Calculated properties

wurtzite InSb (P63mc), (11-20) surface, 4.7 Å film
functional: LDA
electron affinity: 3.7 eV
lab value: InSb (phase not stated): electron affinity = 4.59 eV (77 K)

zinc-blende mercury telluride, (110) facet, 7.0 Å film
functional: GGA-PBEsol
electron affinity: 4.1 eV
lab value: HgTe (F-43m): electron affinity = 5.5 eV

bismuth selenoiodide (BiSeI) (Pnma), (010) facet, 6.3 Å film
functional: RPBE
electron affinity: 4.1 eV
lab value: BiSeI (Pnma): electron affinity = 4.1 eV (film, UPS ionisation energy minus the measured optical gap)

AlGaN₂ (Cm), (010) facet, 4.7 Å film
functional: GGA-PBEsol
electron affinity: 3.9 eV

O₂PbSn (P4mm), 2D slab, 3 layers
functional: HSE
remark: doubtful
electron affinity: 5.7 eV

In₂SSe (P3m1), 2D slab, 3 layers
functional: LDA
remark: doubtful
electron affinity: 5.3 eV

Hf₂S₆Ti (C2/m), 2D slab, 1 layer
functional: rev-vdW-DF2
electron affinity: 5.8 eV

O₅PTa (P4/nmm), (100) facet, 12.9 Å film
functional: GGA-PBEsol
electron affinity: 5.2 eV